When unstrained Mn3IrN (Pm-3m) is measured, the volume is 11.98 Å³/atom (diffraction). With SevenNet-0 (machine-learned potential), we obtain for manganese iridium nitride (Mn3IrN) in Pm-3m (under biaxial strain of +1% in the (001) plane) a V/N of 12.0 Å³/atom. Calculations on intermetallic Fe5Pt2 in C2/m with DFT (PBEsol) yield a ρ_calc of 12.55 g/cm^3, an average nearest-neighbor distance ⟨d_NN⟩ of 2.529 Å, a unit-cell edge length a of 8.698 Å, a unit cell dimension b of 2.638 Å, a lattice parameter c of 7.774 Å and a β (conventional cell) of 96.84 deg. With PET-OMat-S (machine-learned potential), we obtain for YGaAl2N4 in P-42m a V/N of 12.7 Å³/atom. In experiments on ZnS (F-43m), the band gap is 3.67 eV (sphalerite). Calculations on zincblende zinc sulphide with DFT (PBE) yield a calculated E_g (direct) of 2.013 eV. Calculations on intermetallic RhPtCu3Al10 in Pm with DFT (r2SCAN) yield an E_f of -0.33 eV atom⁻¹. With DFT (PBEsol), we obtain for intermetallic Fe2PtNi9 in P4/mmm (under biaxial strain of +1% in the (001) plane) a N(E) within ~0.4 eV of E_F of 1.037 states/eV per atom, a spin polarisation near the Fermi level of -53.62 %, a maximum spin magnetic moment on a single atom of 2.839 μ_B, a ΔE vs. the undeformed cell of 1.670 meV atom⁻¹ and a mean in-plane stress σ_∥ (positive = tensile) of 2.660 GPa. With DFT-LDA, we obtain for intermetallic TaRuAgCo in Pmmm a magnetization M of 0.16 μB per atom. With DFT (PBEsol), we obtain for α-titanium aluminum carbide 312 (under biaxial strain of -2% in the (0001) plane) a V/N of 12.1 Å³/atom. With DFT (PBEsol), we obtain for MnPtNi6 in Pmm2 an E_f of -0.04 eV atom⁻¹. Calculations on bcc zirconium (pressure: 1 GPa) with DFT (PBE) yield a N(E) within ~0.2 eV of E_F of 1.786 states/eV per atom and an avg. Fermi velocity v_F of 4.055 10⁵ m/s. With DFT-LDA, we obtain for B2NP in P-6m2 a harmonic mean of the directional hole effective masses of 0.095 m_0, a G_H of 52.41 GPa, a polycrystalline Young's modulus (Hill) of 133.3 GPa, an elastic constant C11 of 482.7 GPa and an elastic constant C12 of 222.7 GPa. Calculations on a 2D form of ThTe3 (thorium tritelluride) with DFT (PBEsol) (remark: without LO-TO splitting) yield a highest-frequency Γ mode without LO–TO splitting of 177 cm^-1. When unstrained Ag5PS4Cl2 (Amm2) is measured, the optical gap is 2.71 eV (at room temperature, by diffuse reflectance). Calculations on Ag5PS4Cl2 in Amm2 (+1.6% biaxial strain in the (010) plane, other dimensions held) with DFT-LDA yield a calculated band gap of 1.41 eV. Calculations on Cu7AuIn4 in P2/m (on the lattice of Ni7AuIn4) with DFT (r2SCAN) yield an average nearest-neighbor distance ⟨d_NN⟩ of 2.578 Å and a mean first-shell distance ⟨R⟩ for the Cu site of 2.791 Å. With PET-OMat-S (machine-learned potential), we obtain for intermetallic Zr2Pd5Zn5 in Cm (under biaxial strain of +0.8% in the (001) plane) a ΔE vs. the undeformed cell of 1.197 meV atom⁻¹ and a mean in-plane stress σ_∥ (positive = tensile) of 1.431 GPa. Experiment gives Se (P3121) a hole mass of 1.4 m_e (trigonal, density-of-states). With SCAN, we obtain for Se (selenium) in P3121 a harmonic mean of the directional hole effective masses of 0.244 m_0.